Calculated properties

* TcTe$_{2}$O$_{6}$ [P$\bar{4}$2$_{1}$m], (201) facet: r2SCAN meta-GGA γ$_{surf}$ 0.82 J/m²
* B$_{6}$P [Cmcm]: HSE06 hybrid DFT calculated band gap E$_{g}$ 3.85 eV; vs experiment: B6P (R-3m): band gap 3.35 eV
* Sr$_{5}$As$_{2}$S$_{2}$ [P$\bar{4}$m2]: r2SCAN meta-GGA volume 31.0 Å³ per atom
* Pd$_{4}$Ni$_{3}$Mg [P4/mmm], (001) facet: DFT (PBEsol) γ$_{surf}$ 1.71 J/m²
* Tc$_{4}$Cu$_{3}$CaO$_{12}$ [Im$\bar{3}$]: r2SCAN+U (remark: the magnetic order is undecided) magnetisation μ$_{0M}$ 0.00 T
* PbRu2O6 [P-31m]: HSE06 hybrid DFT maximum local magnetic moment 1.52 μ_B, magnetisation μ$_{0M}$ 0.00 T, energy change from FM to the most stable non-FM ordering -181 meV per magnetic atom
* Y4Zr3O12 [P-1]: HSE06 hybrid DFT calculated band gap E$_{g}$ 5.83 eV
* TmFeO3 [Pnma]: r2SCAN+U B$_{0}$ 200 GPa
* WIrO$_{5}$ [Pnma]: r2SCAN+rVV10 calculated band gap E$_{g}$ 0.00 eV
* ZrSeF$_{2}$ [I$\bar{4}$m2]: r2SCAN+rVV10 crystallographic density D$_{x}$ 4.22 g/cm³, formation energy ΔE$_{cp}$ relative to the most competing phases 175 meV atom⁻¹, cohesion energy 5.58 eV/atom
* TaCO$_{4}$ [R$\bar{3}$]: r2SCAN meta-GGA calculated direct gap E$_{g}$^dir 3.67 eV
* Bi$_{2}$O$_{3}$ [P4$_{2}$]: r2SCAN meta-GGA shear modulus μ 8 GPa, Young's modulus (Y) 20 GPa; vs experiment: Bi2O3 (β (tetragonal)): Young's modulus 90 GPa (490 nm film on fused quartz, (021) oriented, nanoindentation)
* CrNb2Se4 [P-3m1], (0001) surface: r2SCAN+rVV10 work function Φ 5.50 eV
* KVSi2O6 [Pnma]: r2SCAN+U+rVV10 ΔH$_{f}$ -2.75 eV/atom
* InP: r2SCAN+rVV10 calculated direct gap E$_{g}$^dir 1.06 eV; vs experiment: band gap 1.3 eV (sphalerite)
* CuFeGa4O8 [P-1], (10-1) surface: r2SCAN+U γ$_{surf}$ 1.20 J/m²